Simulation summary

crystal  symmetry  observed  functional  mean atomic volume [Å^3/atom]
Hf3 Ni3 Sb4  I-43d, No. 220  -  DFT (r2SCAN)  18.4
Au3 Bi2 Lu3 Sb2  I213, No. 199  -  r2SCAN+rVV10  23.9
H4 Mg1 Sr1  Cmc21, No. 36  -  r2SCAN+rVV10  12.2
chalcopyrite CuAlS2  I-42d, No. 122  volume 18.57 Å³/atom (diffraction)  DFT (r2SCAN)  18.4
Ca2 Fe2 N3  C2/m, No. 12  -  DFT (r2SCAN)  13.2
I1 La1 O1  P4/nmm, No. 129  volume 26.12 Å³/atom (diffraction)  r2SCAN+rVV10  26.3
Mg2 Re4 Si5  Ibam, No. 72  -  DFT (r2SCAN)  14.3
F1 In2 O4 P1  Pna21, No. 33  -  hybrid DFT (HSE06)  15.7
ScBr3  P63/mcm  -  r2SCAN+rVV10  31.2
Ge1 Ta2 V3  Cmcm, No. 63  -  DFT (r2SCAN)  14.9
Be2 Pd1 Pt1  P4/mmm, No. 123  -  DFT (r2SCAN)  11.2
In1 S3 Th4  Pm-3m, No. 221  -  DFT (r2SCAN)  26.0
Mg1 N2 Ta1  P63/mmc, No. 194  -  DFT (r2SCAN)  10.3
N6 Zr5  C2/m, No. 12  -  DFT (r2SCAN)  12.9
PdScTe  Pnma  -  DFT (r2SCAN)  20.2
In1 Sc1 Se2  R-3m, No. 166  -  hybrid DFT (HSE06)  25.6
Ga1 Mg1 Rh1 Zr1  F-43m, No. 216  -  DFT (r2SCAN)  16.4
Hf4 K1 N5  R-3m, No. 166  -  DFT (r2SCAN)  12.9
O6 Se2 Zr1  Pa-3, No. 205  -  r2SCAN+rVV10  17.5
S1 Te8  C2, No. 5  -  hybrid DFT (HSE06)  35.7
Fe3 Ti1  Fm-3m, No. 225  -  DFT (r2SCAN)  12.4
C4 Ti3 Zr1  R-3m, No. 166  -  DFT (r2SCAN)  10.9
Ni1 Os1 Sb2 Zr2  P-4m2, No. 115  -  DFT (r2SCAN)  20.2
B1 Be1 Co1  P-62m, No. 189  -  DFT (r2SCAN)  7.7